C2H6N10 (P-1): calculated and measured properties

### Volume
| source | value | notes |
|---|---|---|
| r2SCAN+rVV10 | 9.21 Å³/atom | calculated |
| experiment | 9.70 Å³/atom | 150 K, diffraction |